Simulation summary

trigonal Au-Cu-Sn compound AuCuSn2 (P-3m1) was studied in DFT-r2SCAN, where its V/N equals 20.6 A^3/atom. tetragonal B2NAs (P-4m2) (at 6 GPa) was studied in DFT-r2SCAN, where its V/N equals 9.3 A^3/atom. NiCu2Al (F-43m) was studied in DFT-PBEsol, where its V/N equals 11.6 A^3/atom. tetragonal Cd3ZnS4 (cadmium zinc sulfide) (P-4m2) was studied in Stillinger-Weber (force field), where its V/N equals 23.4 A^3/atom. Within DFT-PBEsol, hexagonal Pb-Hg compound PbHg2 (P6/mmm) is found to have a V/N of 25.3 A^3/atom. rhombohedral KO3Br (R3m) ((0001)-plane biaxial strain: +1.2%) was studied in DFT-PBEsol, where its V/N equals 16.8 A^3/atom. When unstrained KO3Br (R3m) is measured, the volume is 16.95 Å³/atom (diffraction). α-Li2O (at 4 GPa) was studied in rigid-ion Morse (force field), where its V/N equals 8.0 A^3/atom. As measured, Li2O (Fm-3m) at ambient pressure has a volume of 8.19 Å³/atom (diffraction). Within Stillinger-Weber (force field), tetragonal Zn2HgSeTe2 (I-4m2) is found to have a V/N of 28.0 A^3/atom. Within DFT-PBEsol, orthorhombic Ta-Pd compound TaPd2 (Immm) is found to have a V/N of 15.3 A^3/atom. Experimentally, TaPd2 (Immm) has a volume of 15.36 Å³/atom (diffraction). Within DFT (LDA), Ru2IrNi (P-6m2) is found to have a V/N of 12.7 A^3/atom. In2AlP3 (Imm2) was studied in DFT (LDA), where its V/N equals 23.0 A^3/atom. Within CHGNet 0.3.0 (machine-learned potential), tetragonal Lu-Au compound LuAu2 (I4/mmm) is found to have a V/N of 20.5 A^3/atom. Within non-SCC DFTB (tight binding), cubic BN ((111)-plane biaxial strain: +2%) is found to have a V/N of 6.6 A^3/atom. Experimentally, unstrained BN (F-43m) has a volume of 5.91 Å³/atom (diffraction). Within DFT-PBEsol, trigonal AlSrGeH (P3m1) ((0001)-plane biaxial strain: -1%) is found to have a V/N of 18.5 A^3/atom. Within DFT-r2SCAN, B2 AlCo (Pm-3m) (uniaxial strain ε = +0.75% along [110]) is found to have a V/N of 11.3 A^3/atom. Within DFT (LDA), tetragonal CaNi2P2 (calcium nickel phosphide) (I4/mmm) is found to have a V/N of 13.4 A^3/atom.